Simulation summary

At the r²SCAN+rVV10 level, a (0001) slab of trigonal CaBi2O6 in P-31m shows an IE (semilocal DFT) of 6.41 eV and a χ (semilocal DFT) of 4.81 eV. According to r²SCAN, rhombohedral RbSb(BO3)2 in R-3 has a volume of 13 Å³/atom. In experiments on RbSb(BO3)2 (Cc), the volume is 12.67 Å³/atom (293 K, diffraction). According to GGA-PBE, alpha-tantalum hemicarbide in P-3m1 has a net spin moment of 0.0 Bohr magnetons per atom. According to r²SCAN, cubic HoRu3C in Pm-3m has a volume of 14 Å³/atom. According to r²SCAN+rVV10, trigonal Hf(HPO3)2 in P-3 has a self-trapping energy of the hole polaron of 0.61 eV and an energy of the self-trapped hole level above the valence band maximum of 1.88 eV. According to r²SCAN+rVV10, half-Heusler titanium nickel tin has a heat of formation of -0.6 eV atom⁻¹. According to r²SCAN+rVV10, CuScS2 in P3m1 has a calculated density of 4.01 g/cm3, a signed distance to the hull of all other phases (positive above) of -30 meV per atom and a cohesive energy of the solid of 5.12 eV atom⁻¹. According to r²SCAN, monoclinic Zn3(AsO4)2 (zinc arsenate) in P21/c has a net spin moment of 0.0 Bohr magnetons per atom. At the r²SCAN+rVV10 level, tetragonal CuMg2GaSe4 in I-42m shows a heat of formation of -1.0 eV atom⁻¹. At the r²SCAN level, cubic Co3CuAl4 in Im-3m (remark: the magnetic order is undecided) shows a max. atomic moment of 0.79 μB, a volume magnetization μ0M of 0.25 T, a spin polarization ratio at the Fermi energy (absolute value) of 16 % and an energy by which FM order is favored over the best competing order of 0.0 meV per magnetic atom. According to r²SCAN, tetragonal CaBiO2Br in I4mm has a heat of formation of -2.1 eV atom⁻¹. At the r²SCAN+rVV10 level, a (0001) slab of hexagonal BaPtZn in P63/mmc shows an E_surf of 0.9 J/m². According to VASP (PBEsol, Makov-Payne), threefold-coordinated oxygen vacancy adjacent to Si in HfO2 at Δμ(O) = −3 eV (remark: Fermi level 2 eV below the conduction edge) has a formation energy E_f of 3.01 eV. According to r²SCAN+rVV10, tetragonal ThSiTe in P4/nmm has a heat of formation of -1.0 eV atom⁻¹. According to DD-r²SCANH with spin-orbit coupling, ilmenite sodium bismuthate in R-3 has an energy by which the lowest direct gap exceeds the band gap with the DD-r2SCANH functional of 0.07 eV. At the GGA-PBE level, a (10-10) slab of hexagonal Li2BaIr3 in P6/mmm shows an E_surf of 1.0 J/m². According to r²SCAN, a (013) slab of orthorhombic CoNiSi in Pnma has a r²SCAN adsorption energy of C of 2.38 eV, a r²SCAN adsorption energy of O of -0.41 eV and an E_ads(C) − E_ads(O) (r2SCAN) of 2.79 eV. At the r²SCAN+rVV10 level, a (103) slab of tetragonal Hf2Au in I4/mmm shows a work function Φ of 4.2 eV. According to r²SCAN, NdIr4B4 in P42/n has a heat of formation of -0.6 eV atom⁻¹. According to r²SCAN, monoclinic KLa2CuTe4 in P2/m has a net spin moment of 0.0 Bohr magnetons per atom. At the VASP (mBJ) level, a wurtzite (2H) AlGa3N4 layer 20 µm thick with a dopant density of 3.7 × 10^15 cm^-3 shows a breakdown voltage of 5920 V, a critical breakdown field of 3.70 MV/cm, a base-10 logarithm of the tunnel current density at breakdown of -10.9 A/cm² and a hole impact-ionization threshold Eth of 5.23 eV. At the r²SCAN level, cubic ScNi3H in Pm-3m shows a net spin moment of 0.0 Bohr magnetons per atom. At the r²SCAN level, orthorhombic Th2Zr3Pt3 in Cmcm shows a net spin moment of 0.0 Bohr magnetons per atom. At the r²SCAN level, tetragonal Cs2CaH4 in I4/mmm shows a volume of 23 Å³/atom. According to GGA-PBEsol, Au/H/1-layer Si/GaP(110) has a base-10 logarithm of the density of mid-gap states of 13.70 per eV and cm². According to r²SCAN, KVN2 in P4/nmm has a heat of formation of -0.9 eV atom⁻¹. According to r²SCAN, orthorhombic Mn5Fe13Ga7Ge3 in Pmm2 has a heat of formation of -0.1 eV atom⁻¹. At the HSE06 defect energies with mass action level, WS2 with 10% MoS2, doped with 10^20.55 cm⁻³ Nb, grown at 800 °C with anion share 0.85 and 10^−2 bar of hydrogen, annealed at 500 °C (remark: hydrogen from H2 or its compound with the anion, whichever gives it the lower chemical potential) shows a log10 p (cm^-3) of 20.55 and a supersaturation Δμ of 0.0652 eV. According to r²SCAN, tetragonal LiBeN in P4/nmm has a calculated density of 2.32 g/cm3, a signed distance to the hull of all other phases (positive above) of 31 meV per atom and a cohesive energy of the solid of 4.36 eV atom⁻¹. At the r²SCAN+rVV10 level, SrSnAs2 in R-3m shows a heat of formation of -0.6 eV atom⁻¹. According to r²SCAN, a (10-11) slab of hexagonal Ni2ZrAl in P63/mmc (spin polarisation off) has an E_surf of 2.3 J/m². According to r²SCAN+D4, a (100) slab of monoclinic LiBiO2 in C2/c has a valence band maximum below the vacuum level of 5.2 eV.